First-principles data

Within PBEsol, tetragonal TaNbMo3 (I4mm, No. 107) is found to have a formation energy of -0.2 eV/atom. Within r2SCAN, tetragonal HfCdZn (P4/nmm, No. 129) is found to have a density of states within about 0.2 eV of the Fermi energy of 0.495 states/eV per atom, an unscreened plasma energy averaged over polarisation directions of 4.454 eV, a ħω_p,ab of 4.833 eV, an unscreened plasma frequency along c of 3.578 eV, an orientationally averaged ρλ figure of merit of 15.19 10⁻¹⁶ Ω m² and a (ρλ)_ab of 12.68 10⁻¹⁶ Ω m². rhombohedral VFe2Ni (R-3m, No. 166) (in the MnFe2Ni lattice) was studied in PBEsol (remark: without LO-TO splitting), where its highest phonon wavenumber at q = 0 (without LO–TO splitting) equals 371 1/cm. tetragonal LaMnCoP2 (I-4m2, No. 119) was studied in WC, where its density of states within about 0.2 eV of the Fermi energy equals 0.698 states/eV per atom. orthorhombic YSF (Pnma, No. 62) was studied in HSE06, where its average volume per atom equals 21 Å³/atom. As measured, YSF (P63/mmc) has a volume of 19.88 Å³/atom (diffraction). MgHfNi4 (F-43m) was studied in PBEsol, where its lowest Γ-point phonon frequency excluding acoustic modes (imaginary reported as negative) equals 114.6 1/cm, its λep equals 0.272 and its electron mean free path λ (300 K) equals 5.781 nm. Within r2SCAN, rhombohedral Mo2O3 (R-3c, No. 167) is found to have an average volume per atom of 10 Å³/atom. Within PET-OMat-S (machine-learned potential), RbMgAgTe2 (I-4m2) (-0.5% uniaxial strain along [001]) is found to have an average volume per atom of 33 Å³/atom. KAg2PS4 (I-42m) was studied in HSEsol, where its computed energy band gap equals 2.4 eV. As measured, it has an optical gap of 2.92 eV (at an unstated temperature, from a Tauc plot). Within r2SCAN+rVV10, rhombohedral La2GaFeO6 (R-3, No. 148) (remark: not the ground state) is found to have an average volume per atom of 12 Å³/atom. Within HSEsol, orthorhombic Rb2Cu2HfS4 (C222, No. 21) is found to have a computed minimum direct band gap of 3.489 eV. Within PBEsol, La2AgAuIn2Ga4 (C2) (+1.6% biaxial strain in the (001) plane) is found to have a lowest Γ-point phonon frequency excluding acoustic modes (imaginary reported as negative) of 43.65 1/cm. chalcopyrite CdGeP2 ([001] axis strained by -1.5%, remaining dimensions unchanged) was studied in PET-OMat-S (machine-learned potential), where its lowest Γ-point phonon frequency excluding acoustic modes (imaginary reported as negative) equals 61.67 1/cm. cubic Zn4SSe3 (P-43m, No. 215) was studied in r2SCAN, where its average volume per atom equals 22 Å³/atom. L12 TiAl3 was studied in PBEsol, where its average volume per atom equals 15 Å³/atom. trigonal Rb2La2SSe3 (P3m1, No. 156) was studied in r2SCAN, where its electron effective mass equals 0.71 m₀. tetragonal MnIr2Al3 (P4/mmm, No. 123) was studied in PBEsol, where its second-order elastic constant C13 equals 144.7 GPa, its second-order elastic constant C33 equals 273.1 GPa, its second-order elastic constant C44 equals 143.0 GPa, its largest atomic spin magnetic moment equals 1.623 μ_B, its ν (Hill average) equals 0.264 and its isotropic aggregate VP equals 5.690 km s⁻¹. hexagonal PdZn3 (P6_3/mmc, No. 194) was studied in PBEsol, where its electrical resistivity at 300 K equals 7 μΩ-cm. Ca2NBr (R-3m) was studied in LDA, where its computed energy band gap equals 2.2 eV. rhombohedral Ba2SrW2O9 (R-3m, No. 166) was studied in PBEsol, where its average volume per atom equals 14 Å³/atom. Within r2SCAN, monoclinic Ir2As2TeSe (P2_1, No. 4) is found to have a mass per unit volume of 10.86 g/cm^3, a mean nearest-neighbor separation of 2.497 Å, a lattice parameter a of 6.095 Å, a b of 6.097 Å, a unit-cell parameter c of 6.097 Å and a lattice angle β of the conventional cell of 90.87 degrees. Within r2SCAN, moissanite-6H (SiC) (under biaxial strain of +2% in the (11-20) plane) is found to have a static dielectric constant ε0 of 10. In experiments on unstrained SiC (6H, P63mc), the static permittivity is 9.7. CdAlAsS (R3m) was studied in r2SCAN, where its directionally averaged hole effective mass (harmonic mean) equals 0.290 m₀. Within PBEsol+DMFT, MnFe3Al2 (Cmmm) is found to have a maximum PM-phase persistent d-shell moment of 1.929 μ_B, a max. d-shell μ_inst of 2.592 μ_B and a m*/m_band of 2.909. TiInSb (P4/nmm) was studied in PET-OMat-S (machine-learned potential) (remark: without LO-TO splitting), where its highest phonon wavenumber at q = 0 (without LO–TO splitting) equals 212 1/cm. NbS (P-6m2) (+2% biaxial strain in the (10-10) plane) was studied in r2SCAN+rVV10, where its average volume per atom equals 16 Å³/atom. Experimentally, unstrained NbS (P-6m2) has a volume of 15.55 Å³/atom (diffraction). Within PET-OMAD-S (machine-learned potential), rhombohedral CaCu4P2 (R-3m, No. 166) (+1% biaxial strain parallel to (0001), zero out-of-plane strain) is found to have a lowest Γ-point phonon frequency excluding acoustic modes (imaginary reported as negative) of 83.54 1/cm. Within PBEsol, cubic HfAuPtZn (F-43m, No. 216) is found to have a bulk modulus of 176 GPa. rhombohedral MgCN2 (R-3m, No. 166) (-0.5% uniaxial strain parallel to [0001]) was studied in PBEsol, where its elastic strain energy equals 0.328 meV per atom and its uniaxial stress (tension positive) equals -1.710 GPa. Within r2SCAN, cubic Y6InBiO2 (Fm-3m, No. 225) (+1% uniaxial strain parallel to [110]) is found to have an average volume per atom of 22 Å³/atom. PtS (P42/m) (+1.5% biaxial strain in the (001) plane) was studied in LAK, where its computed energy band gap equals 0.4 eV. Experiment gives unstrained PtS (P42/mmc) an optical gap of 1.4 eV (at an unstated temperature, by diffuse reflectance). Within rev-vdW-DF2, berndtite (SnS2) (P-3m1, No. 164) (+1.6% uniaxial strain parallel to [11-20]) is found to have a lowest Γ-point phonon frequency excluding acoustic modes (imaginary reported as negative) of 187.0 1/cm, a lattice thermal conductivity (κxx + κyy + κzz)/3 at 300 K of 8.685 W m⁻¹ K⁻¹, a lattice contribution to the thermal conductivity normal to the c axis at 300 K of 11.97 W m⁻¹ K⁻¹, a κL along the c axis at 300 K of 2.106 W m⁻¹ K⁻¹ and a mean κ_lat of the monoisotopic crystal at T = 300 K of 8.840 W m⁻¹ K⁻¹. Experimentally, SnS2 (P-3m1) has a thermal conductivity of 3.45 W/(m K) (nanostructure, 16 nm, in the basal plane, 295 K, microfabricated thermoelectric measurement platform).